DFT results

- γ-Ba₄Ta₂O₉ (P6₃/m): PBEsol volume per atom 18 Å^3/atom; vs measured: volume 17.83 Å³/atom (diffraction)
- CoAuInSb (P2/m): SevenNet-0 (machine-learned potential) volume per atom 20 Å^3/atom
- Hf₂MnCo₃ (R-3m): LDA volume per atom 13 Å^3/atom
- Ba₂GaNbO₆ (P4/mmm): r²SCAN+D3(BJ)-ATM volume per atom 13 Å^3/atom
- HfSiO₄ (hafnium orthosilicate) (I4₁/amd): HSE06 volume per atom 11 Å^3/atom; vs measured: volume 10.73 Å³/atom (diffraction)
- RuCu₃Al₅ (I-4m2), -2.4% uniaxial strain along [100]: PET-OMat-S (machine-learned potential) volume per atom 16 Å^3/atom
- Ti4Si3Ge (P2/m): PET-OMAD-S (machine-learned potential) volume per atom 14 Å^3/atom
- NiWSb2 (P63/mmc): r²SCAN volume per atom 19 Å^3/atom
- Al₇P₂As₃Bi₂ (R3m): GFN1-xTB (tight binding) volume per atom 25 Å^3/atom
- Cu₂MnSiS₃Se (Cm): PBEsol volume per atom 19 Å^3/atom
- Mg₆MnAs₂ (P-62c): PBEsol (remark: not the ground state) volume per atom 20 Å^3/atom
- K₂NiPbO₄ (P2/m), no spin: PBEsol volume per atom 14 Å^3/atom
- AuCu3-type YSn₃: r²SCAN volume per atom 26 Å^3/atom
- VRu₈ (I4/mmm): r²SCAN volume per atom 14 Å^3/atom
- TaMo₂S₃Se₃ (Cm): rVV10 volume per atom 20 Å^3/atom
- In₈Se₃ (R-3m): r²SCAN+rVV10 volume per atom 26 Å^3/atom